Simulation summary

Calculations on Li6SbAs (No. 129) (2 + 2 superlattice) with PET-MAD-S 1.6+D3(BJ) (machine-learned potential) yield a mean atomic volume of 15.2 Å³ per atom.
Calculations on TiPdS2 (R-3m) with SOGGA yield a mean atomic volume of 16.8 Å³ per atom.
With DFT-PBEsol, we obtain for SrB2PtO6 (No. 148) (at 6 GPa) a mean atomic volume of 10.9 Å³ per atom.
With revTPSS, we obtain for MgTi2Pt2 (No. 71) a mean atomic volume of 16.6 Å³ per atom.
With HSEsol, we obtain for CeMnGe (No. 129) a mean atomic volume of 18.5 Å³ per atom.
Calculations on YInO3 (No. 161) with DFT (LDA) yield a mean atomic volume of 13.2 Å³ per atom. Measurements on YInO3 (P63cm) find a volume of 13.86 Å³/atom (diffraction).
Calculations on BiGaTeO6 (No. 149) with DFT-PBEsol yield a mean atomic volume of 12.9 Å³ per atom.
With TPSS, we obtain for SnGe3 (No. 115) (+1% biaxial strain in the (001) plane) a mean atomic volume of 27.0 Å³ per atom.